PET-MAD-S 1.6 (machine-learned potential) run on InAg2MgBa in No. 119 finished: average volume per atom = 26.4 A^3/atom
LDA run on BaCrF6 in R-3m, at 12 GPa finished: average volume per atom = 11.5 A^3/atom [expt.: BaCrF6 (R-3m) at ambient pressure: volume = 13.83 Å³/atom (diffraction)]
GFN1-xTB (tight binding) run on ordered Ga0.4Al0.6P in No. 8 finished: average volume per atom = 21.8 A^3/atom
LAK run on GeC in No. 187 finished: average volume per atom = 11.4 A^3/atom
HSE06 run on pyrochlore Lu2V2O7 in Fd-3m, at 9 GPa finished: average volume per atom = 10.6 A^3/atom
HSEsol run on Ti3O in No. 65 finished: average volume per atom = 12.9 A^3/atom [expt.: Ti3O (P-31c): volume = 13.72 Å³/atom (diffraction)]
r²SCAN run on Au2PtY in No. 123 finished: average volume per atom = 19.0 A^3/atom
PET-OMat-S (machine-learned potential) run on Sn2BaGe2 in No. 139 finished: average volume per atom = 29.5 A^3/atom